Calculated properties

1. intermetallic PdNi3Ag2Sn2 (space group Pm): DFT (PBE) DOS near EF (about ±0.2 eV) 0.594 states/eV per atom
2. Mo3Ti3C2N4 (space group P3m1): PET-MAD-S 1.6 (machine-learned potential) (remark: without LO-TO splitting) highest Γ-point phonon frequency 625 cm-1
3. In4Sb3P (space group P-43m): PET-OMAD-S (machine-learned potential) empirically estimated Vickers hardness 2.975 GPa, polycrystalline P-wave velocity 3.642 km/s, aggregate shear-wave velocity VS 1.886 km/s, Debye characteristic temperature from elastic data 197.9 K
4. AlInSeTe (space group P3m1), (0001)-plane biaxial strain: -0.8%: DFT (LDA) average electron effective mass 0.12 m_e
5. CdZnF4 (cadmium zinc fluoride), 2D sheet: PW91 (remark: doubtful) orientationally averaged effective hole mass (harmonic average) 2.135 m_e
6. Ge2Si (space group C2/m), at 8 GPa: Tersoff (force field) cell volume per atom 20.0 Å³/atom
7. calcium metastannate (CaSnO3) (space group R3m): PBE0@PBE calculated minimum vertical band gap 5.269 eV
8. BaCaF4 (barium calcium fluoride) (space group P4/mmm), (001)-plane biaxial strain: +2%: DFT (r2SCAN) ε⊥ (normal to the (001) plane) -1.389 %
9. intermetallic Ti3Ag (space group Pm-3m), (001)-plane biaxial strain: +2%: EAM (force field) energy difference ΔE with respect to the unstrained lattice 2.539 meV/atom, mean in-plane normal stress in the tension-positive convention 1.067 GPa
10. bismuth antimonate (BiSbO4) (space group Cmmm): PET-MAD-S 1.6 (machine-learned potential) (remark: without LO-TO splitting) highest Γ-point phonon frequency 696 cm-1 [observed: BiSbO4 (C2/c): highest zone-centre phonon 783 cm⁻¹ (powder, Raman)]
11. PbSi2 (lead silicide) (space group C2/m): DFT (PBE) cell volume per atom 26.5 Å³/atom
12. gallium monotelluride (GaTe), 2D sheet, εxx = +1.5%, other strain components zero, x ∥ shortest lattice vector: SevenNet-0 (machine-learned potential) energy difference ΔE with respect to the unstrained lattice 1.306 meV/atom, uniaxial stress (tension positive) 0.720 N/m
13. intermetallic TiMoAl4 (space group Amm2): MACE-MPA-0 (machine-learned potential) cell volume per atom 15.4 Å³/atom
14. MgZr2N3Cl (space group P4/mmm): DFT (r2SCAN) cell volume per atom 13.8 Å³/atom
15. Cu2AlGaS4 (copper aluminum gallium sulfide) (space group I-4), (001)-plane biaxial strain: -1%: DFT (PBE) calculated band gap 1.14 eV
16. TlGeN2 (space group P63/mmc): MACE-MPA-0 (machine-learned potential) lowest zone-center optical phonon frequency (negative if imaginary) -97.81 cm-1
17. SrSc2HfO6 (space group Imm2), -1.5% biaxial strain in the (001) plane: MACE-MPA-0+D3(BJ) (machine-learned potential) energy difference ΔE with respect to the unstrained lattice 3.893 meV/atom, mean in-plane normal stress in the tension-positive convention -3.340 GPa
18. GST-124 (GeSb2Te4), 2D sheet: RPBE+SOC (remark: doubtful) WF 4.44 eV
19. aluminum monophosphide (AlP), 2D sheet: HSE06@PBE calculated band gap 3.19 eV
20. Mo3WS8 (space group Imm2), -1% biaxial strain in the (010) plane: r2SCAN+D3(BJ) longest S–neighbour distance in the first coordination sphere 2.400 Å, ε⊥ (normal to the (010) plane) 0.385 %
21. Ni2Co2GeSi3 (space group Pm), +2% [001] uniaxial strain: DFT (PBEsol) length of lattice vector a 5.231 Å, b lattice parameter 3.103 Å, c-axis length 5.903 Å, theoretical density 6.795 g/cc, mean nearest-neighbour (NN) spacing 2.276 Å, minimum distance from Si to its nearest neighbors 2.242 Å
22. scandium orthoaluminate (ScAlO3) (space group R32), (0001)-plane biaxial strain: +2%: PBE0 calculated minimum vertical band gap 6.587 eV
23. B2 HgLi, +1.5% [110] uniaxial strain: DFT (r2SCAN) (remark: without LO-TO splitting) highest Γ-point phonon frequency 266 cm-1
24. Cu (space group Fm-3m): DFT (LDA) B0 179 GPa [observed: bulk modulus 137 GPa (fcc)]